crystal; symmetry; case; lab value; method; valence band maximum below the vacuum level [eV]
hexagonal gallium phosphide (10-10) surface; -; 13.4 Å film; GaP (F-43m): ionisation energy = 6.01 eV; PBE+D3(BJ); 5.24
SnO2 (tin dioxide); P3_221; (0001) face, 10.4 Å film; SnO2 (rutile, P42/mnm): ionisation energy = 8.5 eV; DFT (LDA); 7.62
trirutile magnesium tantalate (001) surface; -; 4.6 Å film; -; DFT-PBEsol; 7.43
TiMnI6; R3; sheet, 1 layer; -; DFT (LDA); 5.66
zinc-blende boron phosphide (110) surface; -; 6.4 Å film; -; HSE06@PBE; 6.21
PtCs2C2 (11-20) surface; P-3m1; 8.6 Å film; -; DFT-PBEsol; 2.06
AlInCu2O4 (10-10) surface; P-3m1; 10.6 Å film; -; DFT-PBEsol; 4.96
Al2GaInO6 (10-10) surface; P-3m1; 5.5 Å film; -; HSE06@PBE; 7.57
In5P2AsSb2 (010) surface; Cm; 4.4 Å film; -; DFT-r2SCAN; 5.28
NaSnN; P63mc; (11-20) surface, 6.6 Å film; -; DFT-PBEsol; 3.43
InN; F-43m; (110) surface, 8.9 Å film; -; DFT-HSE06; 5.85
MgSiN2; P3m1; (11-20) surface, 10.8 Å film; -; DFT (LDA); 4.84